Calculated properties

cubic BaTiO3 ((110) in-plane biaxial strain of +3%) was studied in CHGNet 0.3.0 (machine-learned potential), where its E_strained − E_unstrained equals 21.54 meV atom⁻¹ and its average in-plane normal stress (+ tensile, − compressive) equals 8.483 GPa. Within PW91, Ag3Cu2In in #187 is found to have a min. optical phonon freq. at Γ (imag. as negative) of 43.96 cm⁻¹. ordered Mg0.5Zn0.5O in #156 (P = 10 GPa) was studied in HSE06@PBE, where its calculated min. direct gap equals 3.841 eV. When Mg0.5Zn0.5O (alloy, P63mc) is measured, the band gap is 4.5 eV (film). Ba2SnTiO6 in #123 was studied in GGA-PBE, where its formation enthalpy equals -2.61 eV atom⁻¹. Li4AgF5 in #139 was studied in GGA-PBE, where its atomic volume equals 11.1 Å3/atom. Within GGA-PBEsol, ordered PbHg2S1.5Te1.5 in #156 is found to have a formation enthalpy of -0.17 eV atom⁻¹. Cd3SeTe2 in #119 (uniaxially strained by -2.4% along [100]) was studied in GGA-PBEsol, where its atomic volume equals 31.9 Å3/atom. Ti2Si3C5 in #160 was studied in r²SCAN, where its formation enthalpy equals -0.29 eV atom⁻¹. WMoS2Se2 in P-6m2 (-2% uniaxial strain along [1-100]) was studied in LDA, where its calculated min. direct gap equals 1.394 eV. Experimentally, WMoS2Se2 (alloy, P63/mmc) has an optical gap of 1.74 eV (nanostructure, UV-Vis absorbance). Within HSE, rock-salt InN in #225 is found to have a calculated min. direct gap of 1.790 eV. When InN (P63mc) is measured, the band gap is 0.7 eV (300 K, direct). RbFeSiO4 in #33 was studied in PBE+U, where its atomic volume equals 17.0 Å3/atom. SrZnOTe in Cmcm was studied in revPBE+D3(BJ), where its m_h* (harmonic average over directions) equals 0.323 m_0.